DFT results

* BaSrZr2O6 (Amm2), -1.5% biaxial strain in the (001) plane: LDA mean atomic volume 13.8 Å³ per atom
* Cd3SSe2 (Cc): PBE mean atomic volume 28.5 Å³ per atom
* Na3TlF6 (Fm-3m): PBEsol mean atomic volume 16.0 Å³ per atom
* Na2H8AsPO10 (Pm): r2SCAN mean atomic volume 9.8 Å³ per atom
* AuSiAs (F-43m): LDA mean atomic volume 19.1 Å³ per atom
* Ti2InN MAX phase, -1.5% uniaxial strain along [0001]: PET-OMAD-S (machine-learned potential) mean atomic volume 13.9 Å³ per atom
* Zr5HfN6 (Pmmm): PET-OMat-S (machine-learned potential) mean atomic volume 12.1 Å³ per atom
* La3ScGe3 (P-6m2): SevenNet-l3i5 (machine-learned potential) mean atomic volume 28.2 Å³ per atom
* Nb (Im-3m), at 2 GPa: MACE-MPA-0 (machine-learned potential) mean atomic volume 18.0 Å³ per atom; vs expt.: Nb (Im-3m) at ambient pressure: volume 18.07 Å³/atom (diffraction)
* cubic cadmium selenide (F-43m), +1.5% biaxial strain in the (111) plane: PBEsol mean atomic volume 28.7 Å³ per atom; vs expt.: unstrained CdSe (P63mc): volume 28.05 Å³/atom (diffraction)
* AlB2-type TaB2 (P6/mmm): vdW-DF-cx mean atomic volume 9.1 Å³ per atom; vs expt.: volume 8.98 Å³/atom (diffraction)
* LiRu2Tl (I4/mmm): SevenNet-l3i5 (machine-learned potential) mean atomic volume 15.7 Å³ per atom
* NiAl (nickel monoaluminide) (Amm2), started as Amm2: PET-OMat-S (machine-learned potential) mean atomic volume 12.4 Å³ per atom; vs expt.: NiAl (Pm-3m): volume 11.96 Å³/atom (diffraction)
* In2Ga5As7 (P1): r2SCAN mean atomic volume 24.3 Å³ per atom
* InAlO3 (I4/mcm): PBEsol mean atomic volume 9.9 Å³ per atom
* CuZr (Cm): r2SCAN mean atomic volume 17.4 Å³ per atom